Computed values

GaAl3N4 in Cm, +0.5% biaxial strain in the (001) plane; HSE06@PBE; computed band gap E_g: 4.8 eV [experiment: Al0.75Ga0.25N (alloy, wurtzite, P63mc): band gap 5.25 eV (film, 300 K, deep-UV photoluminescence)]
trigonal ordered Sn0.25Ge0.75 in P3m1, ε_[0001] = +2.4%, uniaxial; LDA; computed band gap E_g: 0.0 eV
rhombohedral CoCu in R-3m, ε_[11-20] = -1.5%, uniaxial; GGA-PBE; computed band gap E_g: 0.0 eV
Sr2TiMnO6 in P4/mmm, at 12 GPa; GGA-PBE (remark: not the ground state); computed band gap E_g: 0.0 eV
MnSe in Fm-3m; HSE; computed band gap E_g: 0.0 eV [experiment: MnSe (NaCl type, Fm-3m): band gap 2.5 eV]
orthorhombic ordered KCl0.75Br0.25 in Pmmm; LAK; computed band gap E_g: 5.8 eV
Se in P3121; HSE06@PBE; computed band gap E_g: 1.0 eV [experiment: band gap 1.79 eV (hexagonal (grey, metallic), 300 K)]
Hf2ZrSe6 in P-31m, at 3 GPa; LDA (VWN); computed band gap E_g: 0.0 eV